| Compound | Space group | Functional | Result | observed |
|---|---|---|---|---|
| CaBiAlTiO6 | R3 | DFT-HSE06 | calculated minimum vertical gap between the valence and conduction bands 4.68 eV; calculated fundamental gap including spin–orbit effects 4.05 eV | - |
| delafossite AgFeO2 | R-3m | DFT-HSE06 | calculated minimum vertical gap between the valence and conduction bands 2.42 eV; calculated fundamental gap including spin–orbit effects 2.37 eV | optical gap 1.82 eV (3-layer polytype, powder, diffuse reflectance) |
| yttrium disilicate (Y2Si2O7) | P41212 | DFT-HSE06 | calculated minimum vertical gap between the valence and conduction bands 7.09 eV; calculated density 4.30 g/cm3; energy relative to competing phases 17 meV per atom | Y2Si2O7 (phase not stated): density 4.06 g/cm³ |
| aluminum telluride (Al2Te3) | Cmc21 | DFT-HSE06 | calculated minimum vertical gap between the valence and conduction bands 2.60 eV; calculated density 4.42 g/cm3 | Al2Te3 (defect wurtzite): density 4.5 g/cm³; Al2Te3 (hexagonal, P63mc): band gap 2.2 eV |
| Tl2Mg2S3 | R-3m | DFT-HSE06 | calculated minimum vertical gap between the valence and conduction bands 2.91 eV; calculated fundamental gap including spin–orbit effects 1.73 eV | - |
| LaGaSe3 | Pnma | DFT-r2SCAN | calculated minimum vertical gap between the valence and conduction bands 0.59 eV | - |
| indium tantalate (InTaO4) | Cmmm | DFT (LDA) | calculated minimum vertical gap between the valence and conduction bands 2.52 eV; calculated fundamental gap including spin–orbit effects 2.52 eV | - |
| CdSnP8O22 | P-1 | DFT-r2SCAN | calculated minimum vertical gap between the valence and conduction bands 4.52 eV; calculated fundamental gap including spin–orbit effects 4.49 eV | - |
| Mg2Be6Te7Se | P-4m2 | r2SCAN+rVV10 | calculated minimum vertical gap between the valence and conduction bands 2.22 eV | - |
| Ce2Ac2O7 | Fd-3m | DFT-HSE06 | calculated minimum vertical gap between the valence and conduction bands 4.12 eV | - |
| Cs2Rb3Sr2Ta2O8F3 | C2/m | PBE0 | calculated minimum vertical gap between the valence and conduction bands 5.67 eV; calculated density 4.17 g/cm3; energy relative to competing phases 8 meV per atom | - |
| AgAlI4 | P-42c | DFT-HSE06 | calculated minimum vertical gap between the valence and conduction bands 4.02 eV | - |
| Li6MgTe4 | Fd-3m | DFT-HSE06 | calculated minimum vertical gap between the valence and conduction bands 3.29 eV | - |
| LiBeN | Cmce | DFT-HSE06 | calculated minimum vertical gap between the valence and conduction bands 3.88 eV | - |
| La3CNCl2 | R3m | DFT-HSE06 | calculated minimum vertical gap between the valence and conduction bands 0.84 eV | - |
| Cu3AuTiTe4 | P-43m | r2SCANh | calculated minimum vertical gap between the valence and conduction bands 1.41 eV; calculated fundamental gap including spin–orbit effects 1.40 eV; calculated density 6.91 g/cm3 | - |
| CaSnF6 | P42/mcm | DFT-HSE06 | calculated minimum vertical gap between the valence and conduction bands 7.51 eV | - |
| Be4Al6O12S | I-43m | DFT-HSE06 | calculated minimum vertical gap between the valence and conduction bands 5.53 eV | - |
| LiSrYbAlSbSe2 | P63/mmc | DFT-HSE06 | calculated minimum vertical gap between the valence and conduction bands 1.87 eV; calculated fundamental gap including spin–orbit effects 1.17 eV | - |
| LuMo(PO4)3 | P21/c | DFT-HSE06 | calculated minimum vertical gap between the valence and conduction bands 2.99 eV | - |
| RaB2O4 | R-3c | DFT-HSE06 | calculated minimum vertical gap between the valence and conduction bands 5.87 eV | - |
| Rb2CuSb | Cmcm | DFT-r2SCAN | calculated minimum vertical gap between the valence and conduction bands 1.51 eV | - |
| barium hexathiohypodiphosphate (Ba2P2S6) | P21/c | DFT-HSE06 | calculated minimum vertical gap between the valence and conduction bands 4.30 eV | band gap 4.3 eV (powder, 295 K, UV-vis diffuse reflectance) |
| thortveitite (scandium disilicate) | - | DFT-HSE06 | calculated minimum vertical gap between the valence and conduction bands 6.58 eV | - |